First-principles data

Task: estimate the r²SCAN+rVV10 result for tetragonal GeO (space group I4/m, no. 87).
Answer: unit-cell parameter a 9.623 Å, c 2.934 Å, theoretical density 4.334 g/cc and average nearest-neighbour interatomic distance 1.931 Å

Q: What does r²SCAN give for fcc Pt (uniaxial strain ε = +3% along [111])?
A: The unit-cell parameter a is 3.952 Å, the theoretical density is 21.01 g/cc, the average nearest-neighbour interatomic distance is 2.756 Å, the minimum first-shell distance around Pt is 2.756 Å, the longest Pt bond length in the first coordination shell is 2.832 Å and the mean transverse strain ε_trans is -1.067 %.
When unstrained Pt (Fm-3m) is measured, the density is 21.4 g/cm³ (at STP). When unstrained Pt (fcc, Fm-3m) is measured, a = 3.931 Å (293 K).

Task: estimate the r²SCAN result for tetragonal BaScP (space group P4/nmm, no. 129).
Answer: unit-cell parameter a 4.265 Å, c 10.65 Å, theoretical density 3.656 g/cc, average nearest-neighbour interatomic distance 2.922 Å and average distance from P to its 4 nearest neighbors 2.684 Å

Q: What does HSE06 give for monoclinic CuCdAlS₃ (space group Cm, no. 8) (under biaxial strain of -2% in the (001) plane)?
A: The unit-cell parameter a is 12.62 Å, the b lattice parameter is 3.773 Å, the c is 5.676 Å, the theoretical density is 4.067 g/cc, the average nearest-neighbour interatomic distance is 2.294 Å and the minimum first-shell distance around Cd is 2.493 Å.

Q: What does r²SCAN give for hexagonal ZnTe (space group P6₄22, no. 181)?
A: The unit-cell parameter a is 4.296 Å, the c is 9.716 Å, the theoretical density is 6.190 g/cc, the average nearest-neighbour interatomic distance is 2.690 Å, the minimum first-shell distance around Zn is 2.690 Å and the longest Zn bond length in the first coordination shell is 2.690 Å.
When ZnTe (zincblende, F-43m) is measured, the density is 5.7 g/cm³.

Task: estimate the r²SCAN result for orthorhombic SiC (space group Imm2, no. 44).
Answer: unit-cell parameter a 3.092 Å, b lattice parameter 9.389 Å, c 4.500 Å, theoretical density 3.058 g/cc, average nearest-neighbour interatomic distance 1.767 Å and minimum first-shell distance around C 1.622 Å
As measured, SiC (6H, P63mc) has a density of 3210 kg/m³ (300 K).

Q: What does r²SCAN give for trigonal K₃HCl₂ (space group P3̄m1, no. 164)?
A: The unit-cell parameter a is 4.319 Å, the c is 10.63 Å, the theoretical density is 1.830 g/cc, the average nearest-neighbour interatomic distance is 3.032 Å, the minimum first-shell distance around Cl is 3.117 Å and the longest Cl bond length in the first coordination shell is 3.118 Å.

Q: What does r²SCAN give for tetragonal Ga₅N₂As₃ (space group I4̄m2, no. 119)?
A: The unit-cell parameter a is 3.713 Å, the c is 25.30 Å, the theoretical density is 5.727 g/cc and the average nearest-neighbour interatomic distance is 2.224 Å.

Q: What does r²SCAN give for Au5Sn (space group R32) (at 10 GPa)?
A: The unit-cell parameter a is 5.020 Å, the c is 14.23 Å, the theoretical density is 17.70 g/cc, the average nearest-neighbour interatomic distance is 2.878 Å, the minimum first-shell distance around Au is 2.870 Å and the longest Au bond length in the first coordination shell is 2.921 Å.
When Au5Sn (ζ', hcp, R32) at ambient pressure is measured, the density is 17.08 g/cm³. When Au5Sn (R32) at ambient pressure is measured, a = 5.092, c = 14.333 Å (diffraction).

Q: What does r²SCAN give for rhombohedral SrGaB₂O₆ (space group R3̄, no. 148) (under biaxial strain of +1% in the (0001) plane)?
A: The unit-cell parameter a is 4.905 Å, the c is 16.40 Å, the theoretical density is 4.008 g/cc, the average nearest-neighbour interatomic distance is 1.548 Å, the minimum first-shell distance around Ga is 1.979 Å and the longest Ga bond length in the first coordination shell is 1.979 Å.

Task: estimate the r²SCAN+D3(BJ) result for 1T-HfS2 (space group P-3m1).
Answer: unit-cell parameter a 3.620 Å, c 5.864 Å, theoretical density 6.055 g/cc, average nearest-neighbour interatomic distance 2.534 Å and average distance from Hf to its 6 nearest neighbors 2.534 Å
Experimentally, it has a = 3.622, c = 5.88 Å (C6) and a density of 6 g/cm³ (hexagonal).

Task: estimate the r²SCAN result for monoclinic KAgBiCl₆ (space group C2, no. 5).
Answer: unit-cell parameter a 7.201 Å, b lattice parameter 11.68 Å, c 6.734 Å, theoretical density 3.342 g/cc, average nearest-neighbour interatomic distance 2.597 Å and lattice parameter β (conventional cell) 93.99 degrees

Q: What does r²SCAN give for cubic ordered Ga₀.₇₅Al₀.₂₅Sb (space group P4̄3m, no. 215) (P = 2 GPa)?
A: The unit-cell parameter a is 6.077 Å, the theoretical density is 5.351 g/cc, the average nearest-neighbour interatomic distance is 2.630 Å, the minimum first-shell distance around Al is 2.639 Å, the longest Al bond length in the first coordination shell is 2.639 Å and the volume change is -3.411 %.

Task: estimate the r²SCAN result for rhombohedral ordered Sc₀.₂₅In₀.₂₅Al₀.₅N (space group R3̄m, no. 166) (P = 7.5 GPa).
Answer: unit-cell parameter a 3.026 Å, c 29.78 Å, theoretical density 5.690 g/cc, average nearest-neighbour interatomic distance 2.105 Å, minimum first-shell distance around Al 2.061 Å and longest Al bond length in the first coordination shell 2.070 Å

Q: What does r²SCAN give for GaAlAsSb (space group P3m1) (at 8 GPa)?
A: The unit-cell parameter a is 4.023 Å, the c is 6.660 Å, the theoretical density is 5.218 g/cc, the average nearest-neighbour interatomic distance is 2.433 Å, the minimum first-shell distance around Al is 2.426 Å and the longest Al bond length in the first coordination shell is 2.589 Å.

Q: What does r²SCAN give for orthorhombic Cu₂GeS₂Se (space group Imm2, no. 44) (under biaxial strain of +1% in the (001) plane)?
A: The unit-cell parameter a is 3.869 Å, the b lattice parameter is 11.38 Å, the c is 5.314 Å, the theoretical density is 4.869 g/cc, the average nearest-neighbour interatomic distance is 2.286 Å and the minimum first-shell distance around Ge is 2.231 Å.

Q: What does r²SCAN give for monoclinic TiTaNb₂W₄ (space group C2/m, no. 12)?
A: The unit-cell parameter a is 5.552 Å, the b lattice parameter is 9.058 Å, the c is 5.609 Å, the theoretical density is 14.39 g/cc, the average nearest-neighbour interatomic distance is 2.767 Å and the lattice parameter β (conventional cell) is 109.9 degrees.

Task: estimate the r²SCAN result for orthorhombic Ni₂CuAl₃ (space group Cmmm, no. 65) (P = 10 GPa).
Answer: unit-cell parameter a 3.998 Å, b lattice parameter 12.00 Å, c 2.861 Å, theoretical density 6.335 g/cc, average nearest-neighbour interatomic distance 2.439 Å and minimum first-shell distance around Al 2.430 Å

Q: What does r²SCAN give for Mg3Ir2RhGa3 (space group P-62m)?
A: The unit-cell parameter a is 7.253 Å, the c is 3.056 Å, the theoretical density is 9.177 g/cc and the average nearest-neighbour interatomic distance is 2.641 Å.

Task: estimate the r²SCAN result for tetragonal ordered AlAs₀.₅Sb₀.₅ (space group P4̄m2, no. 115) (under biaxial strain of +1.2% in the (001) plane).
Answer: unit-cell parameter a 4.242 Å, c 5.868 Å, theoretical density 3.941 g/cc, average nearest-neighbour interatomic distance 2.548 Å, minimum first-shell distance around Sb 2.645 Å and longest Sb bond length in the first coordination shell 2.645 Å

Task: estimate the r²SCAN result for tetragonal HfTaSi (space group P4/nmm, no. 129).
Answer: unit-cell parameter a 3.803 Å, c 7.351 Å, theoretical density 12.10 g/cc, average nearest-neighbour interatomic distance 2.719 Å and average distance from Ta to its 8 nearest neighbors 2.697 Å

Task: estimate the PBEsol result for trigonal Cu₂Al (space group P3̄m1, no. 164).
Answer: unit-cell parameter a 4.108 Å, c 5.033 Å, theoretical density 6.958 g/cc and average nearest-neighbour interatomic distance 2.483 Å

Q: What does r²SCAN+D3(BJ) give for monoclinic Zr₂TiS₃H₃Br₃ (space group Cm, no. 8)?
A: The unit-cell parameter a is 6.021 Å, the b lattice parameter is 10.43 Å, the c is 6.870 Å, the theoretical density is 4.581 g/cc, the average nearest-neighbour interatomic distance is 2.271 Å and the lattice parameter β (conventional cell) is 107.0 degrees.

Q: What does r²SCAN give for Ta3NbW2C3 (space group P3m1)?
A: The unit-cell parameter a is 3.098 Å, the c is 14.48 Å, the theoretical density is 14.34 g/cc and the average nearest-neighbour interatomic distance is 2.166 Å.

Task: estimate the r²SCAN result for orthorhombic WCuIrRh (space group F222, no. 22).
Answer: unit-cell parameter a 5.519 Å, b lattice parameter 5.521 Å, c 7.247 Å, theoretical density 16.32 g/cc, average nearest-neighbour interatomic distance 2.663 Å and average distance from Cu to its 12 nearest neighbors 2.695 Å

Q: What does r²SCAN give for tetragonal Ca₄GeS₅ (space group I4, no. 79) (P = 2 GPa)?
A: The unit-cell parameter a is 8.866 Å, the c is 5.620 Å, the theoretical density is 2.956 g/cc, the average nearest-neighbour interatomic distance is 2.713 Å and the mean Ca-site bond distance (CN = 6) is 2.812 Å.

Task: estimate the HSE06 result for tetragonal LiO (space group P4₂/mnm, no. 136) (under biaxial strain of -2% in the (001) plane).
Answer: unit-cell parameter a 4.676 Å, c 3.463 Å, theoretical density 2.012 g/cc, average nearest-neighbour interatomic distance 1.699 Å, minimum first-shell distance around O 1.490 Å and longest O bond length in the first coordination shell 1.490 Å
When unstrained LiO (P63/mmc) is measured, the density is 2.297 g/cm³.

Q: What does r²SCAN give for tetragonal IrIn₆ (space group P4/mmm, no. 123)?
A: The unit-cell parameter a is 4.591 Å, the c is 7.987 Å, the theoretical density is 8.692 g/cc, the average nearest-neighbour interatomic distance is 2.903 Å, the minimum first-shell distance around In is 2.765 Å and the longest In bond length in the first coordination shell is 3.358 Å.

Q: What does r²SCAN give for AgNi2AlO4 (space group I-42m) (+2.4% biaxial strain in the (110) plane)?
A: The unit-cell parameter a is 4.860 Å, the c is 7.985 Å, the theoretical density is 5.578 g/cc, the average nearest-neighbour interatomic distance is 1.878 Å, the minimum first-shell distance around Ag is 2.300 Å and the longest Ag bond length in the first coordination shell is 2.345 Å.

Q: What does r²SCAN give for orthorhombic MgHfZnGa (space group Pmmm, no. 47) (under biaxial strain of +2.25% in the (010) plane)?
A: The unit-cell parameter a is 3.978 Å, the b lattice parameter is 4.082 Å, the c is 4.392 Å, the theoretical density is 7.866 g/cc, the average nearest-neighbour interatomic distance is 2.850 Å and the minimum first-shell distance around Zn is 2.850 Å.

Task: estimate the r²SCAN result for Ag8Al (space group I4/mmm).
Answer: unit-cell parameter a 8.640 Å, c 4.103 Å, theoretical density 9.651 g/cc, average nearest-neighbour interatomic distance 2.845 Å, minimum first-shell distance around Al 2.857 Å and longest Al bond length in the first coordination shell 2.865 Å

Q: What does r²SCAN give for monoclinic V₃Co₂Ir (space group C2/m, no. 12)?
A: The unit-cell parameter a is 7.970 Å, the b lattice parameter is 3.719 Å, the c is 5.134 Å, the theoretical density is 10.49 g/cc, the average nearest-neighbour interatomic distance is 2.489 Å and the lattice parameter β (conventional cell) is 105.5 degrees.